{"compound": "SnCdS2", "space_group": "#156", "system": "in the unit cell of SnHgS2", "method": "PET-MAD-S 1.6 (machine-learned potential)", "remark": "without LO-TO splitting", "highest zone-center phonon frequency [cm⁻¹]": 347}
{"compound": "CaZnOS", "space_group": "P63mc", "system": "-1.5% uniaxial strain along [11-20]", "method": "DFT (PBEsol)", "remark": "without LO-TO splitting", "highest zone-center phonon frequency [cm⁻¹]": 608}
{"compound": "BaAcGaO4", "space_group": "I4mm", "method": "DFT (PBEsol)", "remark": "without LO-TO splitting", "highest zone-center phonon frequency [cm⁻¹]": 549}
{"compound": "In2Ga3BN6", "space_group": "Pmm2", "method": "DFT (PBEsol)", "remark": "without LO-TO splitting", "highest zone-center phonon frequency [cm⁻¹]": 867}
{"compound": "SnSi3", "space_group": "#156", "system": "uniaxially strained by -2% along [0001]", "method": "DFT (PBEsol)", "remark": "without LO-TO splitting", "highest zone-center phonon frequency [cm⁻¹]": 470}
{"compound": "Ta3Cr2", "space_group": "#166", "method": "hybrid DFT (HSE06)", "remark": "without LO-TO splitting", "highest zone-center phonon frequency [cm⁻¹]": 286}
{"compound": "Ba2Ag2S2Se", "space_group": "#12", "system": "biaxially strained by +3% in the (001) plane", "method": "hybrid DFT (HSE06)", "remark": "without LO-TO splitting", "highest zone-center phonon frequency [cm⁻¹]": 205}
{"compound": "Ag2ZnSiSe2S2", "space_group": "#5", "method": "DFT (r2SCAN)", "remark": "without LO-TO splitting", "highest zone-center phonon frequency [cm⁻¹]": 486}
{"compound": "SrCu2SiS3Se", "space_group": "P1", "system": "+1.6% biaxial strain in the (001) plane", "method": "DFT (PBEsol)", "remark": "without LO-TO splitting", "highest zone-center phonon frequency [cm⁻¹]": 490}
{"compound": "Sc2RuFe", "space_group": "#123", "method": "DFT (r2SCAN)", "remark": "doubtful; without LO-TO splitting", "highest zone-center phonon frequency [cm⁻¹]": 309}
{"compound": "TiTaCu2Ge4", "space_group": "#99", "method": "PET-OMat-S (machine-learned potential)", "remark": "without LO-TO splitting", "highest zone-center phonon frequency [cm⁻¹]": 247}
{"compound": "B2PAs", "space_group": "#122", "system": "-4.5% strain along [110], no Poisson relaxation", "method": "DFT (PBEsol)", "remark": "without LO-TO splitting", "highest zone-center phonon frequency [cm⁻¹]": 837}
{"compound": "Pd7Sb", "space_group": "#225", "method": "GFN1-xTB (tight binding)", "remark": "without LO-TO splitting", "highest zone-center phonon frequency [cm⁻¹]": 236}
{"compound": "In2Al2P3Sb", "space_group": "#160", "method": "hybrid DFT (HSE06)", "remark": "without LO-TO splitting", "highest zone-center phonon frequency [cm⁻¹]": 441}
{"compound": "MgPd3Ag2", "space_group": "#164", "method": "EAM (force field)", "remark": "without LO-TO splitting", "highest zone-center phonon frequency [cm⁻¹]": 334}
{"compound": "KN3", "space_group": "#166", "method": "DFT (PBEsol)", "remark": "without LO-TO splitting", "highest zone-center phonon frequency [cm⁻¹]": 2171, "experiment": "KN3 (I4/mcm): highest zone-centre phonon 2002 cm⁻¹ (infrared)"}